crystal & symmetry & lab value & method & remark & calculated bandgap [eV] \\
\hline
T′-phase CuPr₂O₄ & - & - & DFT-r2SCAN & 4f levels left out & 0.24 \\
Sn₂AsTe & R3m & - & r²SCAN+rVV10 & - & 0.00 \\
BeHf₃Si₂Te & Cmcm & - & r²SCAN+rVV10 & - & 0.00 \\
SnHgAg₂Se₃S & Cm & - & HSE06 with spin-orbit coupling & - & 0.54 \\
SrNdGaO4 & Aem2 & - & HSEsol & 4f levels left out & 5.11 \\
Al9O14 & C2/m & - & DFT-HSE06 & - & 0.00 \\
KDyTe2 & R-3m & - & DFT-HSE06 & 4f levels left out & 1.91 \\
Ti₆N₅ & C2/m & - & DFT-PBEsol & - & 0.00 \\
LuLaSe₃ & Cmcm & - & DFT-HSE06 & - & 1.13 \\
Sb₃NF₆ & R3 & - & DFT-HSE06 & - & 5.09 \\
GaKP₂ & P2₁2₁2₁ & - & DFT-HSE06 & - & 2.32 \\
Mg7PtMo16O56 & P1 & - & DFT-HSE06 & - & 3.01 \\
SnNaP & P6₃mc & optical gap 0.95 eV (from a Tauc plot for an indirect gap, at an unstated temperature, by diffuse reflectance) & DFT-HSE06 & - & 1.07 \\
CdFrAs & P4/nmm & - & G0W0 with spin-orbit coupling & - & 0.66 \\
PdMgTe₂ & P4/mmm & - & DFT-HSE06 & - & 0.00 \\
HgC12F23 & P-1 & - & DFT-HSE06 & - & 5.20 \\